According to DFT (PBEsol), tetragonal perovskite PbVO3 (spins alternating (100) planes) has a total magnetic moment per atom of 0.00 Bohr magnetons per atom. According to DFT (PBE), Ca2Ni12As7 (space group P-6) has a total magnetic moment per atom of 0.00 Bohr magnetons per atom. According to DFT (PBE), CdCuW2O8 (space group P2) (remark: doubtful) has a total magnetic moment per atom of 0.08 Bohr magnetons per atom. At the DFT (PBE) level, SrNi2Bi2 (space group P2_1/m) shows a total magnetic moment per atom of 0.00 Bohr magnetons per atom. At the DFT (PBE) level, goethite (HFeO2) (space group Pnma) (spins alternating (010) planes) shows a total magnetic moment per atom of 0.00 Bohr magnetons per atom. At the DFT (PBEsol) level, Ti2Ta2Co5Ni (space group P4mm) (+2% uniaxial strain along [001]) shows a total magnetic moment per atom of 0.38 Bohr magnetons per atom. At the DFT (r2SCAN) level, Ba2VNbO6 (space group P4/mmm) shows a total magnetic moment per atom of 0.18 Bohr magnetons per atom. According to DFT (PBE), Cr3PtN (space group Pm-3m) (+1.2% biaxial strain in the (111) plane) has a total magnetic moment per atom of 0.33 Bohr magnetons per atom. As measured, CdVO3 (Pnma) has a net moment of 0.2 μB/atom (roughly, at 2 K, by SQUID magnetometry, on a polycrystal). At the DFT (PBEsol) level, CdVO3 (space group Cmmm) shows a total magnetic moment per atom of 0.20 Bohr magnetons per atom. At the DFT (PBE) level, HfCoNiSi2 (space group F222) (I-4m2 order) shows a total magnetic moment per atom of 0.15 Bohr magnetons per atom. According to DFT (PBEsol), Ru5Cu3 (space group Im-3m) has a total magnetic moment per atom of 0.38 Bohr magnetons per atom. In the lab, Ti3Co20B6 (phase not stated) shows a saturation moment per atom of 0.469 μB (4.2 K, at 1.8 T). According to DFT (PBE), tau-Ti3Co20B6 has a total magnetic moment per atom of 0.54 Bohr magnetons per atom. At the r2SCAN+rVV10 level, CrPCl (space group P-6m2) (at 2 GPa) shows a total magnetic moment per atom of 1.00 Bohr magnetons per atom. According to DFT (r2SCAN), ScVGe2O7 (space group Cmme) has a total magnetic moment per atom of 0.00 Bohr magnetons per atom. According to HSEsol, Ba2Mn3As2O2 (space group I4/mmm) (on the lattice of Ba2Zn3As2O2) has a total magnetic moment per atom of 1.57 Bohr magnetons per atom. At the DFT (PBE) level, Co3SeGe2S (space group R3m) (on the lattice of Co3SeSn2S) shows a total magnetic moment per atom of 0.12 Bohr magnetons per atom. According to PBE+U, Sr4Co3F14 (space group P-62m) has a total magnetic moment per atom of 0.43 Bohr magnetons per atom. According to DFT (PBE), Hf2Nb2CrN5 (space group I4/mmm) (+2.4% biaxial strain in the (001) plane, other dimensions held) has a total magnetic moment per atom of 0.21 Bohr magnetons per atom. At the hybrid DFT (HSE06) level, a nanosheet of CrSBr (-1.2% uniaxial strain in its plane, at right angles to a shortest lattice vector) shows a total magnetic moment per atom of 1.00 Bohr magnetons per atom. According to DFT (PBE), TaTiCo6Al4 (space group Pmm2) (-1% biaxial strain in the (001) plane) has a total magnetic moment per atom of 0.25 Bohr magnetons per atom. At the DFT (LDA) level, SrBiFeMnO6 (space group R3) (-3% uniaxial strain along [0001]) shows a total magnetic moment per atom of 0.79 Bohr magnetons per atom. At the PBE+U level, CaVFeO4 (space group Pnma) shows a total magnetic moment per atom of 0.00 Bohr magnetons per atom. At the DFT (PBEsol) level, MnFePdNi5 (space group Immm) shows a total magnetic moment per atom of 1.21 Bohr magnetons per atom. According to DFT (LDA), Fe2CoNi (space group P4/mmm) has a total magnetic moment per atom of 1.99 Bohr magnetons per atom. According to optB88-vdW, Fe2Si (space group P6_3/mmc) (at 6 GPa) has a total magnetic moment per atom of 0.97 Bohr magnetons per atom. At the PBE+U level, Li3Ag2CrF8 (space group R-3m) shows a total magnetic moment per atom of 0.21 Bohr magnetons per atom. According to revPBE, CrNbO4 (space group Cmmm) (+0.75% uniaxial strain along [010]) has a total magnetic moment per atom of 0.50 Bohr magnetons per atom. At the LDA (VWN) level, MgCuO2 (space group R-3m) shows a total magnetic moment per atom of 0.00 Bohr magnetons per atom. At the DFT (PBE) level, SrFe2HfO6 (space group P4/mmm) shows a total magnetic moment per atom of 0.45 Bohr magnetons per atom. According to DFT (PBE), Co2PtPd (space group Cmmm) (spins ferromagnetic) has a total magnetic moment per atom of 1.13 Bohr magnetons per atom. According to DFT (PBEsol), Fe3Co2Ni (space group P-3m1) has a total magnetic moment per atom of 2.01 Bohr magnetons per atom. According to DFT (PBE), ZnFeSe2 (space group P-4m2) (on the lattice of MnFeSe2) has a total magnetic moment per atom of 0.69 Bohr magnetons per atom.